Computed values

HSE06 predicts that TaRu2Pt (space group I-4m2) has an elastic Debye temperature of 449.1 K.
rVV10 gives TiTe2 (space group P63mc) a volume of 28 Å³/atom. Measurements on TiTe2 (P-3m1) find a volume of 26.76 Å³/atom (diffraction).
MN12-SX predicts that 2H-tungsten disulfide (+2.25% shear deformation between [0001] and [1-100]) has a calculated band gap of 1.6 eV. Measurements on unstrained WS2 (2H, P63/mmc) find a band gap of 1.35 eV (single crystal, 300 K, indirect, optical absorption).
r2SCAN gives Hf2GaSb3 (space group P-4m2) (at 1.5 GPa) a lowest optical phonon at the zone centre (negative if imaginary) of 78.41 cm⁻¹.